1. ordered In$_{0.8}$Al$_{0.2}$As [R3m]: SevenNet-l3i5 (machine-learned potential) heat of formation -0.3 eV atom⁻¹
2. SrCaHf2O6 [Fm-3m]: MACE-MPA-0 (machine-learned potential) G$_{VRH}$ 94.28 GPa, Hill-averaged Young's modulus 238.1 GPa, stiffness matrix element C11 341.5 GPa, stiffness matrix element C12 80.24 GPa, stiffness matrix element C44 75.62 GPa, Poisson's ratio (Voigt–Reuss–Hill average) 0.263
3. rubidium tetrachlorocuprate (Rb$_2$CuCl$_4$) [Cmce]: PBEsol average volume per atom 27 Å³/atom [measured: volume = 28.70 Å³/atom (diffraction)]
4. strontium aluminum niobate (Sr$_2$AlNbO$_6$) [P4/mmm]: MACE-MPA-0 (machine-learned potential) (remark: without LO-TO splitting) highest-frequency Γ mode without LO–TO splitting 695 cm⁻¹
5. ordered W$_{0.5}$Mo$_{0.5}$RuCo$_2$ [Amm2], +2% isotropic strain within the (001) plane: PBEsol longest Co bond length in the first coordination shell 2.672 Å, lattice strain perpendicular to the (001) planes -1.347 %
6. Cd$_2$TiSnO$_6$ [R3], +2% isotropic strain within the (0001) plane: r²SCAN (remark: doubtful) hole effective mass m$_h$* harmonically averaged over directions 1.585 m_0, E$_{strained}$ − E$_{unstrained}$ 9.802 meV atom⁻¹
7. Hg$_2$In$_2$O$_5$, freestanding sheet: RPBE ionization potential (IP) 7.3 eV
8. Sn$_2$CGe [Pm], at 12 gigapascals: PBEsol average volume per atom 17 Å³/atom
9. K3RbSeTe4 [Imm2], -0.5% biaxial strain in the (001) plane: PBE lattice strain perpendicular to the (001) planes 0.253 %
10. L12 Cu$_3$Zn: PBEsol (remark: without LO-TO splitting) highest-frequency Γ mode without LO–TO splitting 240 cm⁻¹
11. Na$_2$CoRuO$_4$ [C2/m], +2.4% isotropic strain within the (100) plane: PBE average volume per atom 11 Å³/atom
12. ordered Sn$_{0.5}$Si$_{0.25}$Ge$_{0.25}$O$_2$ [Pmmm], +1% isotropic strain within the (001) plane: PET-OMAD-S (machine-learned potential) E$_{strained}$ − E$_{unstrained}$ 3.738 meV atom⁻¹, direction-averaged in-plane stress σ$_{ip}$ (positive for tension) 5.596 GPa
13. tetragonal Sr2RuSnO6 [P4/mmm, No. 123]: AM05 density of states N(E) averaged over approximately E$_F$ ± 0.2 eV 0.444 states/eV per atom, largest on-site spin moment 0.001 μ_B
14. BaZrSn$_2$O$_7$ [Imma]: HSE06@PBE computed lowest direct band-gap energy E$_{dir}$ 3.934 eV
15. CrWVO$_6$ [P$\bar{4}$2$_1$m]: PBEsol heat of formation -2.2 eV atom⁻¹
16. TaMoS3Se [P3m1]: r2SCAN+rVV10 (remark: doubtful: it includes the strain energy of another functional's geometry) heat of formation -1.0 eV atom⁻¹